DFT results

Ca2Zn3Sn6 in Cmcm was studied in HSE, where its calculated band gap equals 0.0 eV.
La3Pd4Ge4 in Immm was studied in r²SCAN, where its calculated band gap equals 0.0 eV. When La3Pd4Ge4 (Immm) is measured, the band gap is 0 eV (a metal, no gap).
Mg$_{2}$PdAg in No. 123 was studied in r²SCAN, where its calculated band gap equals 0.0 eV.
RbNa$_{2}$P in No. 59 was studied in HSE, where its calculated band gap equals 0.8 eV.
Within r²SCAN, keutschite (AgCu$_{2}$AsS$_{4}$) is found to have a calculated band gap of 0.4 eV.
Zr$_{2}$Co$_{2}$In in No. 127 was studied in r²SCAN, where its calculated band gap equals 0.0 eV.
Within HSE, Ag$_{2}$CuPS$_{4}$ in No. 82 is found to have a calculated band gap of 2.3 eV.
Sr$_{2}$PtB$_{10}$ in No. 55 was studied in HSEsol, where its calculated band gap equals 0.1 eV.
Within G0W0 with spin-orbit coupling, Ba$_{6}$Y$_{2}$In$_{4}$O$_{15}$ in No. 13 is found to have a calculated band gap of 4.0 eV.
Within HSE, AgIn$_{2}$AsSe$_{2}$ in No. 119 is found to have a calculated band gap of 0.5 eV.
Sb$_{2}$AsS$_{2}$ in No. 12 was studied in r2SCAN+rVV10, where its calculated band gap equals 0.3 eV.
Within HSE, Mg$_{5}$P$_{8}$ in No. 12 is found to have a calculated band gap of 1.2 eV.
Within HSE, Nd$_{2}$NiSb$_{2}$ in No. 186 (remark: 4f levels left out) is found to have a calculated band gap of 0.0 eV.
Ga$_{2}$Se$_{3}$ in No. 167 was studied in HSE, where its calculated band gap equals 0.0 eV. Experiment gives Ga2Se3 (phase not stated) a band gap of 1.98 eV.
KCuZrSe3 in Cmcm was studied in HSE, where its calculated band gap equals 1.0 eV. Measurements on KCuZrSe3 (Cmcm) find a band gap of 0.9 eV (powder, diffuse reflectance).
O'3-NaNiO$_{2}$ was studied in r²SCAN, where its calculated band gap equals 0.2 eV.